Calculated properties

When tetragonal strontium titanium trioxide [I4/mcm, no. 140] is calculated with HSE06, the calculated direct gap Eg,dir is 3.356 eV. Measurements on it find a band gap of 3.26 eV (perovskite, single crystal, 3 K, optical absorption).

We ran AM05 on Ta6WPd [I4/mmm, no. 139] and found that its V/N is 16.9 Å³/atom.

We ran r2SCAN+D3(BJ) on IBrCl2 [P-1] and found that its unit-cell edge length a is 5.460 angstrom, its unit-cell edge length b is 5.779 angstrom, its lattice parameter c is 8.599 angstrom, its mass density is 3.615 g/cm3 and its ⟨dNN⟩ is 2.502 angstrom.

When Sc3GeN [Pm-3m] (at 12 GPa) is calculated with r2SCAN, the unit-cell edge length a is 4.229 angstrom, the mass density is 4.864 g/cm3, the ⟨dNN⟩ is 2.290 angstrom, the shortest Sc–neighbor distance in the first coordination shell is 2.114 angstrom, the first-shell Sc bond distance (max.) is 2.114 angstrom and the dilatation ΔV/V is -7.965 %.

When Ni2Ru3 [Immm, no. 71] is calculated with AM05+SOC, the DOS near EF (about ±0.2 eV) is 1.353 states/eV per atom.

When an ultrathin sheet of H2CoO2 (parallel spins) is calculated with rev-vdW-DF2, the net magnetization is 0.60 μB per atom.

We ran CHGNet 0.3.0 (machine-learned potential) on cubic SrVO3 [Pm-3m, no. 221] (uniaxially strained by +1.5% along [110]) and found that its strain-induced change in total energy is 0.708 meV atom⁻¹ and its σ_uniaxial (tensile > 0) is 1.340 GPa.

When NbCrB2 [Amm2, no. 38] is calculated with OFR2, the V/N is 9.8 Å³/atom.

We ran HSE06 on ordered ZnSe0.5S0.5 [Pmc21, no. 26] and found that its strong optical absorption onset E_onset at 10 μm⁻¹ is 4.358 eV, its R at 589 nm is 17.04 %, its optical constant n at 589 nm is 2.406, its k (589 nm) is 0.000, its optical constant n at 193 nm is 2.735 and its k (193 nm) is 1.669.

We ran AK13 on Ti3Pt2NiSi3 [P3m1, no. 156] (+2% strain along [11-20], no Poisson relaxation) and found that its hole effective mass mh* harmonically averaged over directions is 0.944 m₀.

We ran PBEsol on Na2ScSbS4 [P2/m] (remark: doubtful) and found that its hole effective mass mh* harmonically averaged over directions is 0.387 m₀.

When Mn5Co [Cmmm, no. 65] is calculated with WC, the net magnetization is 0.00 μB per atom.

We ran PBEsol on Pb4HgTe5 [I4/mmm, no. 139] ((001) in-plane biaxial strain of -2%) and found that its DOS near EF (about ±0.2 eV) is 0.315 states/eV per atom, its strain-induced change in total energy is 9.681 meV atom⁻¹ and its direction-averaged in-plane stress σip (positive for tension) is -2.234 GPa.

We ran optB88-vdW on KZnBi [P4/nmm, no. 129] and found that its B0 is 22 GPa.

We ran PBEsol on KLaO2 [P63/mmc] and found that its V/N is 18.2 Å³/atom. In the lab, KLaO2 (R-3m) shows a volume of 18.49 Å³/atom (diffraction).

When LaTaO4 [Pbca] (+1.2% biaxial strain in the (001) plane) is calculated with HSE06, the conduction-band effective mass is 0.59 m₀.

We ran HSEsol on CdHfN2 [I41/amd, no. 141] and found that its calculated direct gap Eg,dir is 2.696 eV and its hole effective mass mh* harmonically averaged over directions is 0.544 m₀.

We ran rev-vdW-DF2 on As2Ga2S3Te3 [R3m] and found that its DOS near EF (about ±0.2 eV) is 0.193 states/eV per atom.

When CoPTe [P213, no. 198] is calculated with HSE06, the calculated direct gap Eg,dir is 1.389 eV and the hole effective mass mh* harmonically averaged over directions is 0.265 m₀.

When alpha-quartz germanium(IV) oxide is calculated with rigid-ion Morse (force field), the V/N is 16.6 Å³/atom. In experiments on it, the volume is 13.53 Å³/atom (diffraction).

We ran PET-OMAD-S (machine-learned potential) on Al5Sn2 [C2/m, no. 12] and found that its G_Hill is 13.97 GPa, its Hill-averaged Young's modulus is 38.66 GPa, its ν (Hill average) is 0.384, its longitudinal acoustic velocity (polycrystalline average) is 4.071 km/s, its polycrystalline transverse sound velocity is 1.770 km/s and its θD from elastic constants is 220.0 K.

We ran r2SCAN+rVV10 on Ti2Al7 [Fmmm, no. 69] and found that its DOS near EF (about ±0.2 eV) is 0.467 states/eV per atom.

When Y2HfO5 [Cmcm] is calculated with r2SCAN, the hole effective mass mh* harmonically averaged over directions is 1.682 m₀.

When ordered Mg0.25Cd0.75S0.5Te0.25Se0.25 [Pm, no. 6] (same cell size and shape as MgZn3S2TeSe) is calculated with r2SCAN, the hole effective mass mh* harmonically averaged over directions is 0.415 m₀.